## CsKC14Bi6 (space group P6)
r2SCAN+rVV10 results
volume: 22 Å³/atom

## FeBeSi (space group I4mm)
r2SCAN results
volume: 10 Å³/atom

## tetragonal WSi2
r2SCAN results
volume: 13 Å³/atom
experimental value: volume = 13.48 Å³/atom (diffraction)

## ZnHf(BO3)2 (space group R-3)
r2SCANh results
volume: 10 Å³/atom

## Sc3Zr2N4 (space group R-3m)
r2SCAN results
volume: 13 Å³/atom

## Sr3Bi2Al2O3 (space group R32)
r2SCANh results
volume: 24 Å³/atom

## Rh2SiAs (space group Pmn2_1)
r2SCAN results
volume: 15 Å³/atom

## AgCu2TaTe4 (space group P-42m)
r2SCAN results
volume: 29 Å³/atom

## HgNb7S16 (space group P2/c)
r2SCAN+rVV10 results
volume: 20 Å³/atom

## La2TeO6 (space group P2_1)
r2SCAN results
volume: 16 Å³/atom

## CdAl2SnN4 (space group Pc)
r2SCAN+rVV10 results
volume: 13 Å³/atom

## Li17Th2Bi5Te5 (space group P3m1)
r2SCAN+rVV10 results
volume: 25 Å³/atom

## YGa6Sb3Se6 (space group P63mc)
r2SCAN+rVV10 results
volume: 28 Å³/atom

## ScCl3 (space group P6_3/mmc)
r2SCAN+D4 results
volume: 30 Å³/atom
experimental value: ScCl3 (R-3): volume = 26.11 Å³/atom (293 K, diffraction)

## RbScTe2 (space group R-3m)
r2SCAN+rVV10 results
volume: 34 Å³/atom

## TlLaSe2 (space group R-3m)
r2SCAN+rVV10 results
volume: 32 Å³/atom

## Sn2GeO6 (space group P2_1/c)
r2SCAN results
volume: 11 Å³/atom

## K2GeAs2 (space group Ibam)
rev-vdW-DF2 results
volume: 31 Å³/atom
experimental value: volume = 30.58 Å³/atom (diffraction)

## Cs3KNa8(BO3)4 (space group Pmm2)
r2SCAN results
volume: 14 Å³/atom

## Sn5O6 (space group C2/c)
r2SCAN results
volume: 18 Å³/atom

## CaAl3BO7 (space group P-1)
HSE06 results
volume: 11 Å³/atom

## RbNdO2 (space group R-3m)
r2SCAN results
volume: 19 Å³/atom
experimental value: volume = 18.70 Å³/atom (diffraction)

## Lu2Cr2WO12 (space group Fddd)
r2SCAN results
volume: 14 Å³/atom

## CsMgBi (space group P6_3/mmc)
r2SCAN+rVV10 results
volume: 42 Å³/atom